crystal & space group & system & measured & functional & remark & WF [eV] \\
\hline
NiAs-type lanthanum monoiodide (11$\bar{2}$0) & - & thickness t = 8.0 Å & - & PBE & - & 2.4 \\
carbon (C) & R$\bar{3}$m, No. 166 & sheet, 3L & C (graphene, P63/mmc): work function 4.34 eV (monolayer, film) & r²SCAN & doubtful & 4.3 \\
PtPdGeSi (100) & Pmn2$_1$, No. 31 & thickness t = 7.2 Å & - & PBEsol & - & 4.6 \\
MoGeSi (010) & P2$_1$/m, No. 11 & thickness t = 5.1 Å & - & PBEsol & - & 4.7 \\
YRu2Si2 & I4/mmm & (100) surface, 4.1 Å film & - & PBE & - & 4.4 \\
yttrium oxide iodide (YOI) & - & substitutional N on the O site in a sheet, site fraction 1/8 & - & PBE & - & 6.3 \\
PbHgTe2 & P3m1 & sheet, 3 layers & - & rev-vdW-DF2 & doubtful & 5.1 \\
oP10-iron tetraboride (010) & - & thickness t = 7.9 Å & - & PBEsol & doubtful & 5.8 \\